{"formula": "InB3N2P2", "sg": "Pmm2", "xc": "rev-vdW-DF2", "volume [Å³/atom]": 14.1}
{"formula": "Co3Cu3Sb2", "sg": "Amm2", "xc": "PET-OMat-S (machine-learned potential)", "volume [Å³/atom]": 13.6}
{"formula": "TaV2Rh3Ni6", "sg": "C2/m", "xc": "r2SCAN", "volume [Å³/atom]": 12.2}
{"formula": "InSb3S3Te3", "sg": "Pm", "xc": "rev-vdW-DF2", "volume [Å³/atom]": 28.5}
{"formula": "Ru2NiCu2Al5", "sg": "Cm", "xc": "PBEsol", "volume [Å³/atom]": 14.0}
{"formula": "Na2AgF3", "sg": "P-3m1", "xc": "r2SCAN", "volume [Å³/atom]": 12.8}
{"formula": "PdPtSi2", "sg": "P4mm", "case": "-0.5% uniaxial strain along [100]", "xc": "HSE03", "volume [Å³/atom]": 14.2}
{"formula": "PbSeS", "sg": "P-4m2", "xc": "rev-vdW-DF2", "volume [Å³/atom]": 28.1}
{"formula": "FeTeCl7", "sg": "P1", "xc": "r2SCAN+D3(BJ)", "volume [Å³/atom]": 28.1, "experimental value": "volume 29.35 Å³/atom (diffraction)"}
{"formula": "Pb2CuReO6", "sg": "Fm-3m", "xc": "PET-OMat-S (machine-learned potential)", "volume [Å³/atom]": 13.2}
{"formula": "Rb2InGaAs2O", "sg": "Cm", "xc": "PBEsol", "volume [Å³/atom]": 25.6}
{"formula": "NaGaTe2", "sg": "Cccm", "xc": "PBEsol", "volume [Å³/atom]": 30.8}
{"formula": "nine-layer rhombohedral barium ruthenate", "case": "(0001) plane strained biaxially by -1%", "xc": "r2SCAN", "volume [Å³/atom]": 13.6, "experimental value": "unstrained BaRuO3 (R-3m): volume 13.78 Å³/atom (diffraction)"}
{"formula": "Hf3ZrS5Te3", "sg": "P3m1", "xc": "rev-vdW-DF2", "volume [Å³/atom]": 24.9}
{"formula": "BaAl4O7", "sg": "C2/c", "xc": "HSE06", "volume [Å³/atom]": 13.8}
{"formula": "Cs2RbInF6", "sg": "Fm-3m", "xc": "r2SCAN", "volume [Å³/atom]": 21.2}
{"formula": "InGaS3", "sg": "P6_1", "case": "(0001) plane strained biaxially by +2%", "xc": "PET-OMAD-S (machine-learned potential)", "volume [Å³/atom]": 24.0}
{"formula": "body-centered cubic vanadium", "case": "uniaxially strained by +0.75% along [111]", "xc": "HSE06", "volume [Å³/atom]": 13.0, "experimental value": "unstrained V (Im-3m): volume 13.72 Å³/atom (diffraction)"}
{"formula": "VCrC", "sg": "P-31m", "xc": "PBEsol", "volume [Å³/atom]": 10.1}
{"formula": "NaGaSTe", "sg": "Ima2", "case": "pressurized to 4.5 GPa", "xc": "PET-OMat-S (machine-learned potential)", "volume [Å³/atom]": 22.4}
{"formula": "Sn3Te4", "sg": "P2_1/c", "xc": "rVV10", "volume [Å³/atom]": 34.7}
{"formula": "Y2Al3", "sg": "Cmcm", "xc": "r2SCAN", "volume [Å³/atom]": 22.3}
{"formula": "C13H6Cl2N3O2", "sg": "P2_1/c", "case": "(001) plane strained biaxially by -1.5%", "xc": "HSE06+D3", "volume [Å³/atom]": 11.9, "experimental value": "unstrained C13H6Cl2N3O2 (P21/c): volume 12.42 Å³/atom (293 K, diffraction)"}
{"formula": "RhPS", "sg": "Pmn2_1", "xc": "revTPSS", "volume [Å³/atom]": 15.4}